Computed values

crystal	space group	system	method	remark	result	experiment
Ge3PbC6	R3m, No. 160	-	vdW-DF-cx	doubtful: it includes the strain energy of another functional's geometry	ΔE_f 0.86 eV atom⁻¹	-
Y2S2Se	R-3m	-	rev-vdW-DF2	-	bulk modulus 33 GPa	-
Lu3O4I	P4/mmm, No. 123	-	PBEsol	-	conduction-band effective mass 0.82 m₀	-
La3CdO4	R-3m	on the lattice of Cm3CdO4	HISS	-	calculated VBM–CBM gap 0.00 eV	-
HfTi3Bi2P2	P3m1, No. 156	-	LDA	without LO-TO splitting	highest Γ-point phonon frequency 423 cm-1	-
Lu2S3	Fddd, No. 70	-	r2SCAN	-	volumetric mass density 6.145 g/cm3; mean nearest-neighbour distance 2.665 angstrom; unit-cell edge length a 7.738 angstrom; length of lattice vector b 10.83 angstrom; lattice parameter c 23.02 angstrom; average distance from the Lu site to its 6 nearest neighbors 2.683 angstrom	Lu2S3 (rhombohedral, R-3c): density = 6.26 g/cm³ (298 K)
LuHI2	P6_3/mmc, No. 194	+1.6% uniaxial strain along [11-20]	rev-vdW-DF2	-	atomic volume 25.4 Å^3/atom	-
La2Fe17	R-3m, No. 166	-	HSE06	-	net spin moment 2.36 Bohr magnetons per atom	-
2H-SrNiO3	-	+1.6% biaxial strain in the (11-20) plane	r2SCAN+SOC	doubtful	conduction-band effective mass 1.42 m₀	-
MoAu4	I4/mmm, No. 139	-	PET-MAD-S 1.6 (machine-learned potential)	-	atomic volume 17.3 Å^3/atom	-
CaCrF6	R-3m	-	optB88-vdW+U	-	density of states N(E) averaged over approximately E_F ± 0.2 eV 0.483 states/eV per atom; spin polarization around the Fermi energy 100 %; largest atomic spin magnetic moment 2.186 μB	-
Na2O	Pnma, No. 62	-	PBEsol	-	bulk modulus 45 GPa	Na2O (Fm-3m): bulk modulus = 55.6 GPa (synchrotron powder X-ray diffraction in a diamond anvil cell)
Rb3MnO4	I-42m, No. 121	on the lattice of K3MnO4	PBEsol+U	-	largest atomic spin magnetic moment 1.860 μB	-
MgZn7S7Se	P3m1, No. 156	-	r2SCAN	-	calculated minimum vertical band gap 2.365 eV	-
CsRb2RhO4	I-4m2	-	SCAN+rVV10	-	calculated VBM–CBM gap 0.20 eV	-
K2HfHF5	Amm2	-	HSE06	doubtful: two programs disagree under PBEsol	shortest F–neighbor distance in the first coordination shell 2.059 angstrom	-
C2H6Br5SeTa	Cmc2_1, No. 36	-	HSE06+D3(BJ)	doubtful: it includes the strain energy of another functional's geometry	ΔE_f -0.60 eV atom⁻¹	-
UFe2In	Fm-3m, No. 225	-	PBEsol	doubtful	atomic volume 15.7 Å^3/atom	-
Ag3P11	Cm	at 1.5 GPa	LDA	-	harmonic average of the effective mass of holes over crystal directions 0.336 m₀	-
Sr2SiO4	I4/mmm, No. 139	-	BEEF-vdW	-	ΔE_f -2.86 eV atom⁻¹	Sr2SiO4 (phase not stated): formation enthalpy = -2304.5 kJ/mol (298 K)
4H-ZnS	P6_3mc, No. 186	+1% biaxial strain in the (11-20) plane	DD-PBE0	-	onset of the high-absorption region (α ≥ 10/μm) 4.554 eV; reflectance at 589 nm 16.63 %; refractive index n (λ = 589 nm) 2.377; optical constant k at λ = 589 nm 0.000; refractive index n (λ = 193 nm) 3.058; optical constant k at λ = 193 nm 1.348	unstrained ZnS (phase not stated): refractive index = 2.36 (optical region)
C6H4FNO2	P1, No. 1	at 2 GPa	LDA	-	atomic volume 8.2 Å^3/atom	-
Hf2TiNi4Ge4	Immm, No. 71	+0.8% uniaxial strain along [010]	PBEsol	-	density of states N(E) averaged over approximately E_F ± 0.4 eV 0.454 states/eV per atom; strain energy E_s 0.519 meV atom⁻¹; σ (uniaxial, tension positive) 1.593 GPa	-
ThSnSe3	P2_1/m, No. 11	-	MS1	-	harmonic average of the effective mass of holes over crystal directions 0.712 m₀	-